Calculated properties

Within HSEsol, monoclinic AuRbI3 in C2/m is found to have a calculated min. direct gap of 1.39 eV. α-sodium hexafluoroaluminate was studied in PBE0, where its calculated min. direct gap equals 10.01 eV. strontium carbide-I was studied in MS2, where its calculated min. direct gap equals 2.97 eV. Within evGW0, 2H-MoSe2 in P63/mmc (on the r2SCAN+rVV10 structure) is found to have a calculated min. direct gap of 1.81 eV. Experiment gives it a smallest direct gap of 1.55 eV (single crystal, 300 K, A exciton transition energy, exciton binding not added, piezoreflectance). Within PBE+D3, zinc blende boron phosphide in F-43m is found to have a calculated min. direct gap of 3.43 eV. Experiment gives BP (F-43m) a smallest direct gap of 4.25 eV (film, photo- and electroreflectance). Within evGW0, chalcopyrite lithium indium telluride (geometry: r2SCAN-rVV10) is found to have a calculated min. direct gap of 2.86 eV. Experiment gives LiInTe2 (I-42d) a band gap of 1.5 eV (tetragonal, direct). Within revTPSS, m-hafnium oxide is found to have a calculated min. direct gap of 4.17 eV. In experiments on it, the smallest direct gap is 5.61 eV (monoclinic, powder, 300 K, diffuse reflectance). cubic Sc2ZnS4 in Fd-3m (single point on the r2SCAN geometry) was studied in QSGW, where its calculated min. direct gap equals 2.48 eV. Experimentally, it has an optical gap of 2.1 eV (at 300 K, by optical measurement). Within HSE06+D3, monoclinic Ca2Mg5Si8O24H2 in C2/m is found to have a calculated min. direct gap of 7.02 eV. NaYTe4O10 in P42/nbc (on the r2SCAN structure) was studied in G0W0 from r²SCAN, plus r²SCAN's shift by spin-orbit coupling, where its calculated min. direct gap equals 5.30 eV. orthorhombic AgCs2F4 in Cmce was studied in BLYP, where its calculated min. direct gap equals 1.19 eV. Within PBE+D3, orthorhombic magnesium indium sulfide in Imma is found to have a calculated min. direct gap of 1.07 eV. Within HSEsol, wulfenite (lead molybdate) in I41/a is found to have a calculated min. direct gap of 3.89 eV. Within B3LYP, perovskite KCoF3 in Pm-3m is found to have a calculated min. direct gap of 4.85 eV. cotunnite (lead chloride) in Pnma was studied in HSEsol, where its calculated min. direct gap equals 4.89 eV. Experimentally, it has a band gap of 4.86 eV (orthorhombic, 5 K, from n=1 and n=2 excitons, assumed hydrogenic, exciton series). B1 rubidium chloride (geometry: r2SCAN-rVV10) was studied in r²SCAN0, where its calculated min. direct gap equals 7.39 eV. In the lab, it shows a band gap of 8.2 eV (NaCl type). triclinic Nb2Tl4S11 in P-1 was studied in PBE0, where its calculated min. direct gap equals 2.81 eV. malayaite (SnCaSiO5) was studied in HSE06+D3, where its calculated min. direct gap equals 5.65 eV. tetragonal strontium tungstate was studied in DFT (PBEsol), where its calculated min. direct gap equals 4.44 eV. Within PBE0, sillenite TiBi12O20 (single point on the r2SCAN geometry) is found to have a calculated min. direct gap of 4.65 eV. orthorhombic GaYBa2Te5 in Cmc21 was studied in DFT (PBEsol), where its calculated min. direct gap equals 0.32 eV. In the lab, GaYBa2Te5 (Cmc21) shows a band gap of 1.08 eV (powder, diffuse reflectance). Within LC-ωPBE, hexagonal Bi3TeO9B in P63 (single point on the r2SCAN geometry) is found to have a calculated min. direct gap of 9.07 eV. Within hybrid DFT (HSE06), monoclinic Pb2RbCl5 in P21/c (geometry: r2SCAN-rVV10) is found to have a calculated min. direct gap of 4.73 eV. As measured, it has a band gap of 4.83 eV (monoclinic). natrotantite (Ta4Na2O11) (single point on the r2SCAN geometry) was studied in QSGW with the vertex, where its calculated min. direct gap equals 6.42 eV. Measurements on it find a smallest direct gap of 4.5 eV (powder, UV-vis diffuse reflectance). pyrite-type OsS2 in Pa-3 was studied in PBE0, where its calculated min. direct gap equals 2.21 eV. Hg3AsS4Cl in P63mc was studied in DFT-LDA, where its calculated min. direct gap equals 1.76 eV. tetragonal InCsCl3 in I4/m (geometry: r2SCAN-rVV10) was studied in DD-RSH-CAM with spin-orbit coupling, where its calculated min. direct gap equals 3.72 eV. In experiments on it, the optical gap is 3.0 eV (charge-ordered distorted double perovskite, 300 K, optical absorbance). Within CAM-B3LYP, tetragonal Cd12Ge17B8O58 in P-4 (single point on the r2SCAN geometry) is found to have a calculated min. direct gap of 7.14 eV. hexagonal Hg3AsS4Br in P63mc was studied in r²SCANh, where its calculated min. direct gap equals 2.61 eV. Within revPBE, neodymium orthoferrite perovskite (remark: 4f levels left out) is found to have a calculated min. direct gap of 0.76 eV. In the lab, NdFeO3 (Pnma) shows an optical gap of 2.06 eV (orthorhombic). Within LAK, cubic nickel oxide is found to have a calculated min. direct gap of 3.01 eV. When NiO (R-3m) is measured, the band gap is 4.0 eV (powder, O K-edge x-ray emission and absorption). Sr2InNbO6 in P21/c was studied in PBE+D3, where its calculated min. direct gap equals 3.79 eV.